When Li2HfCl6 (space group R-3) (-3% uniaxial strain along [11-20]) is calculated with rVV10 (remark: without LO-TO splitting), the highest zone-center phonon frequency is 326 cm-1. We ran r2SCAN+D3(BJ)-ATM on Al2WO6 (aluminum tungsten oxide) (space group P-31m, no. 162) (-3.6% biaxial strain parallel to (0001), zero out-of-plane strain) and found that its lowest optical phonon at the zone centre (negative if imaginary) is 286.1 cm⁻¹, its mean electronic relative permittivity is 4.745, its long-wavelength refractive index (mean over directions) is 2.178 and its birefringence (extraordinary less ordinary index) is 0.159. When CdSnBr6 (cadmium tin bromide) (space group R-3, no. 148) is calculated with SevenNet-l3i5 (machine-learned potential), the formation energy is -0.74 eV/atom. When ordered AuMg0.5Zn0.5 (space group P4/mmm, no. 123) is calculated with HSE06 (remark: doubtful), the mean Fermi velocity is 14.43 10⁵ m/s. We ran PET-MAD-S 1.6 (machine-learned potential) on TiSn3S8 (titanium tin sulfide) (space group R-3m, no. 166) and found that its formation energy is -0.75 eV/atom. When AlGa2In2As2Sb3 (space group Cm, no. 8) is calculated with LDA, the formation energy is -0.19 eV/atom. We ran r2SCAN+SOC on Hf3ZrZn2N2 (hafnium zirconium zinc nitride) (space group Cm, no. 8) (remark: doubtful: it includes the strain energy of another functional's geometry) and found that its energy of mixing from Hf2ZnN and Zr2ZnN in the R-3m structure is -4.498 meV/atom. When SrCu2SiS4 (space group I-42m) is calculated with optB88-vdW, the hole mass (harmonic mean over directions) is 0.746 m_e. When the Ru-Sn compound RuSn2 (space group I4/mcm, no. 140) (-1.6% (100) biaxial strain) is calculated with HSE06, the volume is 18.9 Å³/atom. As measured, unstrained RuSn2 (I4/mcm) has a volume of 19.37 Å³/atom (diffraction). We ran r2SCAN on CaCd2Zn2Te5 (space group R3m) (+1.5% uniaxial strain along [0001], other dimensions held) and found that its lowest optical phonon at the zone centre (negative if imaginary) is 14.09 cm⁻¹. When the Pd-Sn compound Pd5Sn (space group C2, no. 5) is calculated with PBEsol (remark: doubtful: it relaxed to a cell whose proportions differ from the given one's by over 8%), the lowest optical phonon at the zone centre (negative if imaginary) is 73.80 cm⁻¹. We ran r2SCAN on Ni2PtPdGeSi (space group P4mm, no. 99) and found that its density of states within about 0.4 eV of the Fermi level is 0.201 states/eV per atom. We ran PBEsol on Ga5In2Sb4As3 (space group Cm, no. 8) and found that its formation energy is -0.15 eV/atom. We ran PET-OMAD-S (machine-learned potential) on Hf3TiTa4Ge4 (space group I4mm) and found that its highest zone-centre vibration of the computed cell is 245.7 cm⁻¹ and its energy of mixing from HfTaGe and TiTaGe in the P4/nmm structure is 6.844 meV/atom. We ran r2SCAN on GeTe2 (space group Fdd2, no. 43) (-1.5% (001) biaxial strain) and found that its energy relative to the unstrained cell is 1.889 meV/atom and its mean in-plane stress, positive in tension is -0.519 GPa. When the Sr-Pd-Cu compound Sr2PdCu (space group R3m, no. 160) is calculated with PET-MAD-S 1.6 (machine-learned potential), the volume is 32.3 Å³/atom. When zinc-blende AlAs (space group F-43m) is calculated with r2SCAN+D4, the static dielectric constant is 10.1. In the lab, AlAs (F-43m) shows a static permittivity of 10.06 (300 K, derived from the measured refractive index). We ran PBEsol on the Ir-Co-Ni compound Ir2CoNi (space group I-4m2, no. 119) and found that its density of states within about 0.2 eV of the Fermi level is 1.218 states/eV per atom, its mean Fermi velocity is 3.289 10⁵ m/s, its shear modulus (Hill average) is 173.9 GPa, its Young's modulus (Hill average) is 443.1 GPa, its elastic constant C11 is 468.9 GPa and its elastic constant C12 is 257.7 GPa. When CuPbF6 (copper lead fluoride) (space group R-3, no. 148) is calculated with r2SCAN, the formation energy is -1.97 eV/atom. When KTaO3 (potassium tantalum oxide) (space group R-3, no. 148) is calculated with DD-RSH-CAM, the calculated smallest direct gap is 8.373 eV. Measurements on KTaO3 (Pm-3m) find a smallest direct gap of 4.15 eV (295 K, spectroscopic ellipsometry). When the Ta-Nb-Mn compound Ta2Nb3Mn (space group R-3m, no. 166) is calculated with SOGGA, the calculated band gap is 0.00 eV. We ran PBEsol on In3P2As (space group Pmn21) and found that its lowest optical phonon at the zone centre (negative if imaginary) is 43.08 cm⁻¹, its mean lattice thermal conductivity at 300 K is 26.24 W/(m K) and its mean lattice thermal conductivity at 300 K with a single isotope of each element is 26.31 W/(m K). We ran SG4 on HfPS (space group P4/nmm, no. 129) and found that its calculated band gap is 0.00 eV. When BeHgS2 (beryllium mercury sulfide) (space group P-4m2, no. 115) is calculated with PBEsol, the volume is 19.1 Å³/atom.